When Mn5Mo3Zr4 [P-6m2, hexagonal] is calculated with r2SCAN meta-GGA, the density ρ is 7.44 g/cm^3, the energy relative to the most stable decomposition products is 13 meV per atom, the E_coh per atom is 4.79 eV per atom and the N(EF) is 0.87 per eV per atom.
We ran r2SCAN+rVV10 on InScSe3 [P2/c, monoclinic] and found that its formation enthalpy is -1.31 eV per atom.
We ran r2SCAN+rVV10 on Bi2Ge2Hg [P-3m1, trigonal] and found that its cell volume per atom is 28.5 A^3/atom.
We ran r2SCAN+rVV10 on NaCl-type SbTh and found that its density ρ is 9.18 g/cm^3, its E_coh per atom is 5.66 eV per atom and its N(EF) is 0.73 per eV per atom.
We ran r2SCAN meta-GGA on InN5Ti3 [P4/nmm, tetragonal] and found that its magnetization M is 0.00 μB per atom.
When Ag2SeO4 [Fd-3m] is calculated with r2SCAN meta-GGA, the bulk modulus B is 91 GPa.
When Ga2Sn2Ti [P4/nmm, tetragonal] is calculated with r2SCAN meta-GGA, the magnetization M is 0.00 μB per atom.
When AlNiO2 [C2/m, monoclinic] is calculated with HSE06 hybrid DFT, the cell volume per atom is 9.9 A^3/atom.
When AgFO [P-1, triclinic] is calculated with HSE06 hybrid DFT, the theoretical energy gap is 1.78 eV.
When BiMoO4 [P21/c, monoclinic] is calculated with r2SCAN+rVV10, the density ρ is 7.60 g/cm^3, the energy relative to the most stable decomposition products is 49 meV per atom and the E_coh per atom is 5.17 eV per atom.
Measurements on CsMnF3 (Pm-3m) find an ordered moment of 4.77 μB (for Mn, 10 K, neutron powder diffraction). We ran r2SCAN+U on hexagonal CsMnF3 [P63/mmc] and found that its maximum atomic magnetic moment μ_max is 4.29 μB, its μ0M is 0.00 T and its energetic preference for ferromagnetism over the lowest-lying alternative ordering is -18 meV per magnetic atom.
When Li9Al13Cr6O30 [P2/m] is calculated with r2SCAN+U, the formation enthalpy is -2.84 eV per atom.
We ran r2SCAN meta-GGA on Na7O6Ta (01-12) [R3, rhombohedral] (remark: perhaps lowered by a distortion) and found that its surface formation energy is 0.72 J/m².
We ran r2SCAN+rVV10 on STe2Y2 [Pbcn, orthorhombic] and found that its cell volume per atom is 30.8 A^3/atom.
When Cs4F10Ti [C2, monoclinic] is calculated with r2SCAN meta-GGA, the density ρ is 3.97 g/cm^3, the energy relative to the most stable decomposition products is 66 meV per atom and the E_coh per atom is 3.96 eV per atom.
When Ge3LaSc2 [P21/c, monoclinic] is calculated with r2SCAN meta-GGA (remark: the magnetic order is undecided), the magnetization M is 0.06 μB per atom.
When Al2Cu2O5 [P2/c, monoclinic] is calculated with r2SCAN meta-GGA, the cell volume per atom is 9.9 A^3/atom.
We ran r2SCAN+rVV10 on PbSe3Ti [Pnma, orthorhombic] and found that its magnetization M is 0.00 μB per atom.
We ran r2SCAN+rVV10 on ScC3Bi4 [P3m1] and found that its cell volume per atom is 24.2 A^3/atom.
We ran r2SCAN meta-GGA on BrCNa2 [Immm, orthorhombic] and found that its density ρ is 2.49 g/cm^3, its energy relative to the most stable decomposition products is 155 meV per atom and its E_coh per atom is 3.52 eV per atom.
We ran r2SCAN meta-GGA on MgCr3Te6 [P-31m] and found that its magnetization M is 0.82 μB per atom.
We ran r2SCAN+DMFT at 600 K with a fixed double counting, paramagnetic on Mn2NbSn [Fm-3m] (double counting: fixed, bands: r2scan, kelvin: 600) and found that its paramagnetic DMFT band gap is 0.0 eV, its max. long-lived local moment mz (DMFT, PM phase) is 1.01 μB and its largest single-axis instantaneous local moment from dynamical mean-field theory is 2.24 μB.
When ScSbN [C2/m] is calculated with r2SCAN+rVV10, the formation enthalpy is -1.46 eV per atom.
We ran r2SCAN+rVV10 on AlOPZn [C2/c, monoclinic] and found that its theoretical minimum direct band gap is 1.34 eV.
We ran r2SCAN meta-GGA on FePd2 [Cmmm, orthorhombic] and found that its cell volume per atom is 14.2 A^3/atom.
When Li3Nb2O6 [R32, rhombohedral] is calculated with r2SCAN meta-GGA, the shear modulus of elasticity is 98 GPa and the Young's modulus is 244 GPa.
We ran r2SCAN meta-GGA on B4MgO7 [P6122, hexagonal] and found that its cell volume per atom is 7.7 A^3/atom.
When double perovskite Bi2CrFeO6 is calculated with r2SCAN+U, the shear modulus of elasticity is 58 GPa and the Young's modulus is 151 GPa.
We ran HSE06 hybrid DFT on GeMnO4 [P42/m, tetragonal] and found that its theoretical minimum direct band gap is 2.31 eV.
When BeTe [F-43m, cubic] is calculated with diffusion Monte Carlo on cohesion (with LDA's fixed nodes, against r2SCAN), the change in cohesive energy on going from DFT to diffusion QMC is -0.10 eV per atom.
When Sb4ScTi3 [C2/m, monoclinic] is calculated with r2SCAN+rVV10 (remark: the magnetic order is undecided), the magnetization M is 0.00 μB per atom.
We ran r2SCAN meta-GGA on Cr5Te6 [P-31m, trigonal] and found that its shear modulus of elasticity is 27 GPa and its Young's modulus is 70 GPa.